According to DFT-PBEsol, AlO₄V (Cmcm, No. 63) (remark: without LO-TO splitting) has a highest phonon wavenumber at q = 0 (without LO–TO splitting) of 950 1/cm.
At the evGW0@r2SCAN level, Br₂Cl₄K₂Mn (I4/mmm, No. 139) (+1.2% uniaxial strain parallel to [001]) shows a theoretical bandgap energy of 3.2 eV.
According to DFT-HSE06, MnPt2Sb (I4/mmm) has a magnetization M of 1.0 Bohr magnetons per atom.
At the DFT-r2SCAN level, Au (Fm3̄m, No. 225) (-2.4% uniaxial strain parallel to [110]) (remark: doubtful: the k-mesh, or the interpolation on it, may be too coarse) shows a strain-induced change in total energy of -0.083 meV atom⁻¹ and a uniaxial stress (+ tensile, − compressive) of -2.376 GPa.
According to DFT-PBEsol, AlBiS (Pnma, No. 62) has a N(E) within ~0.4 eV of E_F of 0.204 states/eV per atom.
In experiments on Pd (Fm-3m), the bulk modulus is 193 GPa (fcc, 298 K, from elastic constants). At the DFT-PBEsol level, Pd (Fm3̄m, No. 225) shows a bulk elastic modulus of 205 GPa.
According to DFT-HSE06, AgAuSSe₂Si (P2₁, No. 4) (remark: doubtful: the cells may differ in a second way, such as a distortion that only some of them made, so their differences needn't come from the stated change) has a theoretical bandgap energy of 2.8 eV.
At the DFT-PBEsol level, K₂NbO₆Ta (Cm, No. 8) (under uniaxial strain of +2% in the [001] direction, other dimensions fixed) shows a strain-induced change in total energy of 2.723 meV atom⁻¹ and a uniaxial stress (+ tensile, − compressive) of 3.147 GPa.
According to DFT-PBEsol, HgMg₃S₄ (R3m, No. 160) has a harmonic average of the effective mass of holes over crystal directions of 0.421 m_0, a Voigt–Reuss–Hill shear modulus of 17.16 GPa, a Young's modulus (Voigt–Reuss–Hill average) of 46.90 GPa, a C11 of 88.16 GPa and a C12 of 47.74 GPa.
According to BEEF-vdW, AlGeO₆Ta (P4₂nm, No. 102) (under uniaxial strain of +3% in the [001] direction, other dimensions fixed) has a harmonic average of the effective mass of holes over crystal directions of 1.683 m_0.
At the HLE17 level, CdCu₃Ti₈ (C2/m, No. 12) (+2.4% uniaxial strain parallel to [001]) shows a N(E) within ~0.4 eV of E_F of 1.207 states/eV per atom.
When unstrained Ag3PS4 (Pmn21) is measured, the optical gap is 2.43 eV (at room temperature, by diffuse reflectance). According to mTASK, Ag₃PS₄ (Pmn2₁, No. 31) (-1.2% uniaxial strain parallel to [010]) has a theoretical lowest direct bandgap of 2.558 eV.
According to DFT-PBEsol, ErCoIr4 (Cmmm) (at 10 GPa) has a cell length a of 5.211 Å, a unit-cell edge length b of 8.472 Å, a unit cell dimension c of 4.178 Å, a crystallographic density D_x of 17.92 g/cm3, a mean NN distance of 2.535 Å and an average distance from the Er site to its 18 nearest neighbors of 3.159 Å.
According to DFT-PBEsol, Ba₃Br₂Sn (Immm, No. 71) has a volume of 39 Å³/atom.
According to DFT-r2SCAN, AuCuIn₂Sb₄ (P3m1, No. 156) has a volume of 25 Å³/atom.
According to DFT-HSE06, CCr₂La₂Si₂ (I4/mmm, No. 139) (P = 2 GPa) has a volume of 18 Å³/atom.